CoO in Cmc21
functional: PBE
mean atomic volume: 11.4 A^3/atom
observed: CoO (Fm-3m): volume 9.68 Å³/atom (diffraction)

NaCuClI in R3m, #160, P = 2 GPa
functional: PET-OMAD-S (machine-learned potential)
mean atomic volume: 23.7 A^3/atom

TiO2 in P6222, #180
functional: PBE
softest optical mode frequency at q = 0 (negative if unstable): 16.67 cm⁻¹

hexagonal-diamond Ge in P63/mmc, #194, biaxially strained by +1.2% in the (10-10) plane
functional: PBEsol
lattice constant c: 6.675 Å
ρ: 5.183 g/cc
mean NN distance: 2.459 Å
min. Ge–1NN distance: 2.459 Å
distance from Ge to its farthest first-shell neighbor: 2.492 Å
ε_⊥ (normal to the (10-10) plane): -0.504 %
observed: Ge (P63/mmc): a = 3.986, c = 6.577 Å (nanostructure, synchrotron X-ray diffraction); unstrained Ge (Fd-3m): density 5.323 g/cm³ (at STP)

VSe2, atomically thin sheet
functional: LDA
remark: without LO-TO splitting
highest-frequency Γ mode without LO–TO splitting: 384 cm⁻¹

MgCdSnGeO6 in R3, #146, biaxially strained by +1.5% in the (0001) plane
functional: vdW-DF-cx
m_e*: 0.20 m0

Al4P3As in Cm, #8
functional: PBEsol
directionally averaged hole effective mass (harmonic mean): 0.316 m0
modulus of rigidity (Hill average): 44.11 GPa
E_VRH: 112.4 GPa
polycrystalline Poisson's ratio ν (Hill average): 0.275
estimated Vickers hardness (empirical correlation): 6.660 GPa

Pt3Ge2 in Cmcm, #63, under uniaxial strain of +2.4% in the [010] direction, other dimensions fixed
functional: PBEsol
mean NN distance: 2.575 Å
min. Pt–1NN distance: 2.557 Å
distance from Pt to its farthest first-shell neighbor: 2.971 Å

BaFeF4 in Cmc21, #36, opposite spins on successive (001) layers
functional: PBE
magnetic moment: 0.00 μB/atom

TiHf2NbSi8 in Pmm2
functional: MACE-MPA-0 (machine-learned potential)
modulus of rigidity (Hill average): 101.8 GPa
E_VRH: 251.7 GPa
polycrystalline Poisson's ratio ν (Hill average): 0.236
longitudinal wave speed c_L in a polycrystal: 6.728 km/s
S-wave velocity of the polycrystalline material: 3.955 km/s
Debye temperature derived from elastic moduli: 525.0 K

CaPbPt3O8 in R3m, #160, ε_[11-20] = +3%, uniaxial
functional: LDA
a: 6.240 Å
lattice constant c: 15.34 Å
ρ: 9.064 g/cc
mean NN distance: 2.062 Å
min. Pt–1NN distance: 2.004 Å
distance from Pt to its farthest first-shell neighbor: 2.042 Å

AgCo3InBi in P-6m2
functional: PBE
magnetic moment: 0.59 μB/atom

MgMnSc2 in Pmm2, at 8 GPa
functional: rSCAN
magnetic moment: 0.49 μB/atom

SrYCo4C4 in F222, #22, -3% biaxial (001) strain at constant perpendicular cell length
functional: PBE
density of states N(E) averaged over approximately E_F ± 0.2 eV: 0.647 states/eV per atom

defect chalcopyrite CdGa2Se4
functional: revTPSS
m_e*: 0.15 m0
observed: electron mass 0.14 m_e (single crystal, 13 K, analysis of measured exciton spectra)

CrMoN2 in P3m1, #156
functional: PET-OMat-S (machine-learned potential)
mean atomic volume: 11.2 A^3/atom

LuTaO4 in P-4m2, #115, P = 4.5 GPa
functional: PBE0@PBE
calculated lowest direct band-gap energy E_dir: 5.891 eV

TiMoN2 in P-3m1, #164, P = 10 GPa
functional: PBEsol
volumetric strain: -2.792 %

Hg4TeO7 in F-43m, #216
functional: LDA
mean atomic volume: 16.6 A^3/atom

ZnSnPAs in I212121, #24, biaxially strained by +1% in the (001) plane
functional: PBE
distance from As to its farthest first-shell neighbor: 2.643 Å
ε_⊥ (normal to the (001) plane): -0.946 %

2H-SiGe
functional: LDA
mean atomic volume: 20.8 A^3/atom

AgCrS2 in R3m, #160
functional: PBE
largest atomic spin magnetic moment: 2.943 μB
observed: ordered moment 2.66 μB (for Cr, at 1.5 K, by neutron diffraction, on a powder)

hexagonal perovskite RbNiCl3, biaxially strained by -1.5% in the (0001) plane
functional: SevenNet-l3i5 (machine-learned potential)
mean atomic volume: 25.2 A^3/atom
observed: unstrained RbNiCl3 (P63/mmc): volume 24.74 Å³/atom (diffraction)

SnSi5C6 in P3m1, #156, ε_[0001] = +3%, uniaxial
functional: GFN1-xTB (tight binding)
E_strain: 12.54 meV atom⁻¹
applied uniaxial stress (σ > 0 for tension): 11.38 GPa

Cr4V2Si5 in Ibam, #72
functional: PBE
largest atomic spin magnetic moment: 0.510 μB

ZnSnO3 in C2/m
functional: PBEsol
remark: doubtful
directionally averaged hole effective mass (harmonic mean): 2.857 m0

cubic perovskite PbSnO3 in Pm-3m, #221, P = 6 GPa
functional: LDA
remark: doubtful
directionally averaged hole effective mass (harmonic mean): 1.375 m0

B3AlN4 in P-43m
functional: RPBE
calculated bandgap energy: 3.63 eV

GaInN2 in R-3m, #166
functional: PBEsol
ρ: 8.035 g/cc
mean NN distance: 2.189 Å
a: 3.138 Å
lattice constant c: 15.45 Å
avg. NN distance at the In site (6 neighbors): 2.296 Å

Ge3Si3N8 in R-3m, +1% biaxial strain in the (0001) plane
functional: SevenNet-0 (machine-learned potential)
mean atomic volume: 9.5 A^3/atom

pyrochlore Bi2Sn2O7 in Fd-3m, +2% uniaxial strain along [001]
functional: PBE
mean atomic volume: 14.2 A^3/atom

CdSiO3 in Imm2
functional: r²SCAN
mean atomic volume: 9.7 A^3/atom
observed: CdSiO3 (P21/c): volume 12.62 Å³/atom (293 K, diffraction)